Calculated properties

At the PET-OMat-S+D3(BJ) (machine-learned potential) level, cubic TiSrLiH6 (F-43m, no. 216) (remark: without LO-TO splitting) shows a highest-frequency Γ mode without LO–TO splitting of 1565 cm-1.

According to SevenNet-0 (machine-learned potential), Sr3BPO3 (P63/mmc) has a G_VRH of 28.94 GPa, an E_VRH of 72.62 GPa, a stiffness matrix element C11 of 112.1 GPa, a stiffness matrix element C12 of 41.36 GPa, a stiffness matrix element C13 of 30.22 GPa and a stiffness matrix element C33 of 52.47 GPa.

According to PBEsol, α-TeO2 (P41212) (remark: doubtful) has a mean NN distance of 1.918 angstrom and a distance from oxygen to the closest atom in its first coordination shell of 1.918 angstrom.

At the r²SCAN0 level, rhombohedral InY3N4 (R-3m, no. 166) (-0.8% uniaxial strain parallel to [0001]) shows a theoretical electronic band gap of 2.87 eV.

At the PET-OMAD-S (machine-learned potential) level, trigonal Al2GaBN4 (P3m1, no. 156) shows a V/N of 9.6 A^3/atom.

At the PBEsol level, monoclinic Pd4CaSrAs4 (C2/m, no. 12) shows a N(E) within ~0.2 eV of EF of 0.381 states/eV per atom.

At the SevenNet-0+D3(BJ) (machine-learned potential) level, a two-dimensional (2D) nanosheet of hafnium diselenide (HfSe2) (remark: without LO-TO splitting) shows a highest-frequency Γ mode without LO–TO splitting of 208 cm-1.

At the HSE06@PBE level, rhombohedral cesium hexafluoroarsenate (CsAsF6) (R-3, no. 148) shows a theoretical electronic band gap of 8.15 eV.

According to PBE, cubic hafnium silicate (HfSiO4) (F-43m, no. 216) has an effective mass of electrons of 0.65 m0.

According to PBE, orthorhombic PbLaLiP2 (Pmmm, no. 47) ((001) in-plane biaxial strain of -0.75%) has a N(E) within ~0.2 eV of EF of 0.293 states/eV per atom and an average in-plane stress (σxx + σyy)/2 (tensile > 0) of -1.102 GPa.

At the HSE06@PBE level, tetragonal niobium oxytrichloride (NbOCl3) (P4_2/mnm, no. 136) shows a theoretical electronic band gap of 4.02 eV.

In experiments on SrO2 (I4/mmm) at ambient pressure, the volume is 13.76 Å³/atom (diffraction). At the LDA level, SrO2 (Fm-3m) (at 4 GPa) shows a V/N of 14.7 A^3/atom.

At the PBE level, tetragonal NbZrN2 (P4/mmm, no. 123) (-2% uniaxial strain parallel to [110]) shows a cell length a of 3.160 angstrom, a c lattice constant of 4.527 angstrom, a mass density of 7.793 g cm⁻³, a mean NN distance of 2.209 angstrom, a distance from zirconium to the closest atom in its first coordination shell of 2.209 angstrom and a distance from zirconium to the furthest atom in its first coordination sphere of 2.263 angstrom.

According to PBEsol, rhombohedral Ga3In4P5As2 (R3m, no. 160) has a heat of formation of -0.25 eV per atom.

At the PET-OMat-S (machine-learned potential) level, Hf3VO8 (Pmmm) shows a lowest ω_opt(Γ) (< 0 if imaginary) of -212.5 cm-1.

At the PET-OMat-S (machine-learned potential) level, orthorhombic ordered Hf0.75Zr0.25 (Pmm2, no. 25) ((010) in-plane biaxial strain of +1.2%) shows a lowest ω_opt(Γ) (< 0 if imaginary) of 68.05 cm-1.

At the r2SCAN level, ruthenium (Ru) ((11-20) in-plane biaxial strain of -3.6%) (remark: without LO-TO splitting) shows a highest-frequency Γ mode without LO–TO splitting of 320 cm-1.

At the MACE-MPA-0 (machine-learned potential) level, NiAg2 (Immm) shows a heat of formation of 0.22 eV per atom.

According to SevenNet-0 (machine-learned potential), tetragonal ZnAuMn2 (P4/mmm, no. 123) (+1.5% uniaxial strain parallel to [110]) (remark: not the ground state) has a V/N of 15.9 A^3/atom.

According to PBE, trigonal Sn2CuAu (P-3m1, no. 164) has a N(E) within ~0.2 eV of EF of 0.325 states/eV per atom and a mean Fermi velocity ⟨vF⟩ of 11.53 10⁵ m/s.

According to PBE, cubic cesium hexabromoselenate (Cs2SeBr6) (Fm-3m, no. 225) (remark: doubtful: it includes the strain energy of another functional's geometry) has a heat of formation of -1.06 eV per atom.

Measurements on unstrained CdSe (sphalerite, F-43m) find a band gap of 1.7 eV (300 K, direct). At the vdW-DF-C09 level, zincblende cadmium selenide (F-43m, no. 216) (-3% uniaxial strain parallel to [001]) shows a theoretical direct band gap of 0.516 eV.

In experiments on GeTe (amorphous), the optical gap is 0.7 eV (298 K, Tauc extrapolation, optical absorption). According to GW (G0W0 from LDA), hexagonal germanium telluride (GeTe) (P6_3mc, no. 186) has a theoretical electronic band gap of 0.54 eV.

At the LDA level, orthorhombic Hf4CO3 (Pmmm, no. 47) (using the Hf4CN3 cell parameters) shows a N(E) within ~0.2 eV of EF of 0.422 states/eV per atom.